{"compound": "Mg2Ir5SiB2", "space_group": "P4/mbm", "method": "r²SCAN", "volume [Å³ per atom]": 13, "observed": "volume = 12.56 Å³/atom (diffraction)"}
{"compound": "βII-Li₂MnSiO₄", "method": "r2SCAN+U", "volume [Å³ per atom]": 10, "observed": "volume = 10.52 Å³/atom (295 K, diffraction)"}
{"compound": "BaZn₂O₃", "space_group": "Cmc2₁, orthorhombic", "method": "HSE06", "volume [Å³ per atom]": 15}
{"compound": "CaCu₂In", "space_group": "Pmma, orthorhombic", "method": "r²SCAN", "volume [Å³ per atom]": 19}
{"compound": "Rh₇Ge", "space_group": "Fm-3m, cubic", "method": "r²SCAN", "volume [Å³ per atom]": 14}
{"compound": "La₃GaO₆", "space_group": "Cmc2₁, orthorhombic", "method": "r²SCAN", "volume [Å³ per atom]": 16}
{"compound": "CaZnPb", "space_group": "P6₃/mmc, hexagonal", "method": "r²SCAN", "volume [Å³ per atom]": 26}
{"compound": "Mg₈Cd₁₆Zn₇MoSe₃₂", "space_group": "C2, monoclinic", "method": "r2SCAN+rVV10", "volume [Å³ per atom]": 26}
{"compound": "Li₂PdGa", "space_group": "F-43m, cubic", "method": "r²SCAN", "volume [Å³ per atom]": 14}
{"compound": "LaPd₂Zn₂", "space_group": "I4/mmm, tetragonal", "method": "r²SCAN", "volume [Å³ per atom]": 19}
{"compound": "LaIn3S6", "space_group": "P21/m", "method": "r2SCAN+rVV10", "volume [Å³ per atom]": 22}
{"compound": "Sr₂AlGe₃", "space_group": "Pnma, orthorhombic", "method": "PBEsol", "volume [Å³ per atom]": 25}
{"compound": "Ti5VC3", "space_group": "C2/m", "method": "r²SCAN", "volume [Å³ per atom]": 13}
{"compound": "In2O(PO4)", "space_group": "P-1", "method": "r2SCAN+rVV10", "volume [Å³ per atom]": 12, "observed": "volume = 12.28 Å³/atom (diffraction)"}
{"compound": "Ni₂AuAl", "space_group": "P4/mmm, tetragonal", "method": "r²SCAN", "volume [Å³ per atom]": 13}
{"compound": "double perovskite Sr₂EuSbO₆", "method": "r²SCAN", "volume [Å³ per atom]": 14}
{"compound": "InWO₄", "space_group": "P2/c, monoclinic", "method": "r²SCAN", "volume [Å³ per atom]": 14}
{"compound": "La₈MgIr₂₄Ga₁₅", "space_group": "Cmm2, orthorhombic", "system": "non-spin-polarized", "method": "r²SCAN", "volume [Å³ per atom]": 18}
{"compound": "Hg₁₂Cd₁₁AuO₂₄", "space_group": "C2/m, monoclinic", "method": "r²SCAN", "volume [Å³ per atom]": 16}
{"compound": "Zr₉Cu₂Bi₆", "space_group": "P312, trigonal", "system": "non-spin-polarized", "method": "r2SCAN+rVV10", "volume [Å³ per atom]": 23}
{"compound": "GaMoF₆", "space_group": "R-3, rhombohedral", "method": "r2SCAN+U", "volume [Å³ per atom]": 13}
{"compound": "CuSiAsTe", "space_group": "R3m", "system": "no spin", "method": "HSE06+D3", "volume [Å³ per atom]": 22}
{"compound": "BaCa2Si3O9", "space_group": "P-1", "method": "HSE06", "volume [Å³ per atom]": 13, "observed": "volume = 13.20 Å³/atom (diffraction)"}
{"compound": "Ba4Hf3S10", "space_group": "I4/mmm", "method": "r2SCAN+rVV10", "volume [Å³ per atom]": 26}
{"compound": "Mg₂VO₃", "space_group": "P-3m1, trigonal", "method": "r2SCAN+U", "volume [Å³ per atom]": 10}
{"compound": "AlB2-type HfB₂", "method": "r2SCAN+rVV10", "volume [Å³ per atom]": 10, "observed": "volume = 9.90 Å³/atom (diffraction)"}
{"compound": "LiPt₇", "space_group": "Fm-3m, cubic", "method": "r²SCAN", "volume [Å³ per atom]": 15, "observed": "volume = 14.41 Å³/atom (diffraction)"}
{"compound": "MnGa2I8", "space_group": "C2/m", "method": "r2SCAN+U+rVV10", "volume [Å³ per atom]": 39}
{"compound": "TaNbO5", "space_group": "Pnma", "method": "r²SCAN", "volume [Å³ per atom]": 18}
{"compound": "Heusler DyPd₂Sn", "method": "r²SCAN", "volume [Å³ per atom]": 19, "observed": "volume = 18.97 Å³/atom (diffraction)"}
{"compound": "Ca₂Pt₄Al₃", "space_group": "Cmce, orthorhombic", "method": "r²SCAN", "volume [Å³ per atom]": 18}
{"compound": "Zr2NiGa3", "space_group": "Cm", "method": "r²SCAN", "volume [Å³ per atom]": 17}